Computed values

We ran DFT (r2SCAN) on rhombohedral SrAl2HfO6 (space group R32) (remark: without LO-TO splitting) and found that its top optical phonon is 799 cm-1.

When orthorhombic La2In3Sn2Pb (space group Pmmm) is calculated with PET-MAD-S 1.6 (machine-learned potential) (remark: without LO-TO splitting), the top optical phonon is 128 cm-1.

When B1 ZrN (-2.4% uniaxial strain along [001]) is calculated with SevenNet-l3i5 (machine-learned potential) (remark: without LO-TO splitting), the top optical phonon is 506 cm-1.

We ran PET-OMAD-S (machine-learned potential) on orthorhombic BaPbO3 (space group Imma) (+0.5% uniaxial strain along [100]) (remark: without LO-TO splitting) and found that its top optical phonon is 573 cm-1.

We ran PET-OMat-S (machine-learned potential) on trigonal ordered HgS0.5Se0.25Te0.25 (space group P3m1) (remark: without LO-TO splitting) and found that its top optical phonon is 240 cm-1.

We ran PBE+D3(BJ) on InGaSeTe (space group P-6m2) (+1.2% uniaxial strain along [11-20]) (remark: without LO-TO splitting) and found that its top optical phonon is 275 cm-1.

We ran PET-OMat-S (machine-learned potential) on Ti8Al2C3N3 (space group P3m1) (remark: without LO-TO splitting) and found that its top optical phonon is 642 cm-1.

When cubic ordered ZrCoSb0.75As0.25 (space group P-43m) is calculated with RPBE (remark: without LO-TO splitting), the top optical phonon is 255 cm-1.

When orthorhombic TaRuIrCo (space group Pmmm) is calculated with DFT (PBE) (remark: without LO-TO splitting), the top optical phonon is 205 cm-1.

We ran DFT (PBE) on K2Ge2PSb (space group P3m1) (remark: without LO-TO splitting) and found that its top optical phonon is 297 cm-1.

When orthorhombic RbKS3 (space group Cmc2_1) (+3% uniaxial strain along [001]) is calculated with DFT (PBEsol) (remark: without LO-TO splitting), the top optical phonon is 458 cm-1.

When Y2O3 (space group R-3c) is calculated with DFT (PBEsol) (remark: without LO-TO splitting), the top optical phonon is 578 cm-1. In the lab, Y2O3 (Ia-3) shows a highest zone-centre phonon of 592 cm⁻¹ (powder, Raman).